Calculated properties

Task: estimate the r2SCAN+rVV10 result for BaPt4Ge12 [Im-3].
Answer: atomic volume 19 Å³/atom

Task: estimate the r2SCAN+rVV10 result for Li2Ba5Sr4 [Pbam].
Answer: ΔHf 0.0 eV per atom

Task: estimate the r²SCAN result for MgSbF₅ [P2₁/c].
Answer: ΔHf -3.0 eV per atom

Q: What does r2SCANh give for Ba₈Ca₇La₈Bi₈SnO₄₈ [C2/m]?
A: The ΔHf is -2.6 eV per atom.

Q: What does r2SCAN+rVV10 give for SbTe₅ (102) [P2/m] (remark: perhaps lowered by a distortion)?
A: The surface energy per unit area is 0.3 J m⁻².

Q: What does r²SCAN give for Ti₃Co₅B₂ [P4/mbm]?
A: The ΔHf is -0.5 eV per atom.

Q: What does r²SCAN give for magnesium metasilicate post-perovskite [Cmcm]?
A: The calculated density is 4.10 g/cm3, the energy relative to competing phases is 246 meV atom⁻¹ and the crystal binding energy relative to isolated atoms is 5.80 eV per atom.
When MgSiO3 (enstatite, Pbca) is measured, the density is 3.209 g/cm³ (298 K, given as specific gravity).

Task: estimate the r²SCAN result for Ba₄Cu₂Sc₂O₉ [Fmmm].
Answer: net spin moment 0.0 μ_B/atom

Task: estimate the r²SCAN result for Eu3Ge5 [P-62m].
Answer: net spin moment 0.0 μ_B/atom

Q: What does the study of a defect (r2SCAN+rVV10, against HSE06's band edges, with one trapped carrier's self-interaction removed) give for a Mg antisite on the In site in AgMg₂InTe₄ [I4̄2m]?
A: The defect formation enthalpy at mid-gap EF under the growth conditions most favourable to the defect is 0.26 eV.

Q: What does r2SCAN+U give for LaCu₃Cr₄O₁₂ [Im3̄]?
A: The highest magnetic moment on any atom is 2.24 μB, the magnetization is 0.00 T and the energy change from FM to the most stable non-FM ordering is -111 meV per magnetic atom.
As measured, LaCu3Cr4O12 (Im-3) has an ordered moment of 1.6 μB (for Cr, 5 K, neutron powder diffraction).

Task: estimate the r²SCAN result for Ba₈SrAu₄TaO₁₆ [P1].
Answer: calculated density 7.28 g/cm3, energy relative to competing phases 162 meV atom⁻¹ and crystal binding energy relative to isolated atoms 4.97 eV per atom

Q: What does r²SCAN give for Ca₂Zn₆Ge₃ (101̄0) [P6̄2m]?
A: The surface energy per unit area is 0.8 J m⁻².

Task: estimate the r²SCAN result for Ba₃Pt [Cmmm].
Answer: calculated density 4.86 g/cm3, energy relative to competing phases 52 meV atom⁻¹, crystal binding energy relative to isolated atoms 3.47 eV per atom and DOS at EF 0.88 per eV per atom

Q: What does RPBE give for MnAu₄ (121) [I4/m]?
A: The DFT (RPBE) adsorption energy for H* is 0.14 eV.

Task: estimate the r2SCAN+rVV10 result for Sb₇(PF₆)F₃₄ (1̄11) [P1̄].
Answer: ionisation energy 10.6 eV

Q: What does r²SCAN give for the (010) facet of jeppeite (potassium hexatitanate)?
A: The surface energy per unit area is 0.8 J m⁻².

Q: What does learned potential, on a structure that it relaxed and DFT didn't give for Ti₂ZnN (001) [Cmcm]?
A: The MLIP adsorption energy of CO at the MLIP-relaxed geometry, without DFT relaxation is -1.79 eV.

Q: What does r²SCAN give for UWC₂ [Pnma]?
A: The incompressibility is 254 GPa.

Task: estimate the r²SCAN result for the (010) surface of ZrTi2Ge [Cmcm].
Answer: surface energy per unit area 1.8 J m⁻²

Task: estimate the r2SCAN+rVV10 result for Nb₂Cr₂C₃ [R3̄m].
Answer: calculated energy band gap 0.0 eV

Q: What does HSEsol give for ordered MgSn₀.₈₇₅Ge₀.₁₂₅As₂ [I4̄]?
A: The net spin moment is 0.0 μ_B/atom.

Q: What does r²SCAN give for a He interstitial defect in PdRhO₂ delafossite (remark: in a cell of 16 atoms)?
A: The interstitial helium binding energy is -1.75 eV and the relaxation volume of one He interstitial is 5.4 Å3.

Task: estimate the PET-OMat, anharmonic (SCPH), static frequency at 300 K, on a structure that the potential relaxed and DFT didn't result for Rh₃SbTe [Cmcm] (temperature: 300).
Answer: static ω(Γ) of the lowest optical branch at room temperature (SCPH, MLIP) 77 cm^-1

Q: What does r²SCAN give for chalcopyrite MgSnAs2 [I-42d]?
A: The atomic volume is 28 Å³/atom.

Q: What does HSE06+D3 give for rutile SnO2 [P42/mnm]?
A: The calculated energy band gap is 3.1 eV.
Experiment gives it a band gap of 3.6 eV (tetragonal).

Q: What does HSE06, as a correction to r2SCAN+rVV10 give for the (001) surface of TlNdTe4 [P4/nbm] (remark: 4f levels left out)?
A: The HSE06 ionization potential is 3.80 eV and the hybrid-functional (HSE06) electron affinity at the most stable facet is 3.25 eV.

Task: estimate the HSE result for MgSb₂O₆ (magnesium antimonate) [P4₂/mnm].
Answer: calculated direct gap Eg^dir 3.17 eV
When it is measured, the optical gap is 4.3 eV (powder, optical).

Q: What does r2SCAN+rVV10 give for ThRu₃C (221) [Pm3̄m]?
A: The surface energy per unit area is 2.7 J m⁻².

Q: What does r2SCANh give for Cu16GaAl15Se16S16 [C2]?
A: The ΔHf is -0.9 eV per atom.

Q: What does r2SCANh give for Bi₈OsSb₃S₁₆Br₄ [P1̄]?
A: The calculated density is 6.26 g/cm3 and the energy relative to competing phases is 78 meV atom⁻¹.

Task: estimate the r2SCAN+rVV10 result for the (011) surface of K3Hg8In3 [Immm].
Answer: surface energy per unit area 0.5 J m⁻²